Computed values

DFT (PBEsol) run on Cu3AgGa5 (space group I-4m2) finished: mean atomic volume = 16.0 A^3/atom
DFT (r2SCAN) run on Zr3AlN (space group Cmcm), +3% strain applied along the [001] axis finished: mean atomic volume = 17.8 A^3/atom
HSE12 run on RhSn2 (space group Cmce), +1% uniaxial strain along [100] finished: mean atomic volume = 20.2 A^3/atom; vs lab value: unstrained RhSn2 (I4/mcm): volume = 19.25 Å³/atom (diffraction)
MS0 run on Nb3CrAl2Ge2 (space group P3m1) (remark: not the ground state; doubtful) finished: mean atomic volume = 16.6 A^3/atom
hybrid DFT (HSE06) run on BeHgGeSe4 (space group I-4) finished: mean atomic volume = 24.3 A^3/atom
r2SCAN+D3(BJ) run on C8H8O2Te2 (space group P-1) finished: mean atomic volume = 11.5 A^3/atom
DFT (PBEsol) run on InGaAl4Sb4As2 (space group Cm) finished: mean atomic volume = 27.9 A^3/atom
PET-MAD-S 1.6 (machine-learned potential) run on Pd5PbAs (space group P4/mmm), under biaxial strain of -2.4% in the (001) plane finished: mean atomic volume = 16.4 A^3/atom
r2SCAN+D3(BJ) run on C6H6N2O4S (space group Cc) finished: mean atomic volume = 10.0 A^3/atom; vs lab value: volume = 10.65 Å³/atom (291 K, diffraction)
MACE-MPA-0 (machine-learned potential) run on UGe3 (space group Pm-3m) finished: mean atomic volume = 19.0 A^3/atom; vs lab value: volume = 18.60 Å³/atom (diffraction)
hybrid DFT (HSE06) run on Mn4N (space group Pm-3m) (remark: doubtful) finished: mean atomic volume = 13.5 A^3/atom; vs lab value: volume = 11.57 Å³/atom (diffraction)
revTPSS run on pyrochlore Bi2Sn2O7 (space group Fd-3m), +2% strain applied along the [110] axis finished: mean atomic volume = 13.8 A^3/atom
vdW-DF3-opt2 run on CdMg5S5Se (space group P3m1) finished: mean atomic volume = 23.7 A^3/atom
DFT (r2SCAN) run on TaNbCo4 (space group P6_3mc), spin-paired calculation finished: mean atomic volume = 12.4 A^3/atom
MACE-MPA-0 (machine-learned potential) run on PdPtZnTe6 (space group P312) finished: mean atomic volume = 26.0 A^3/atom
DFT (PBEsol) run on HfCoGe (space group Pnma) finished: mean atomic volume = 14.8 A^3/atom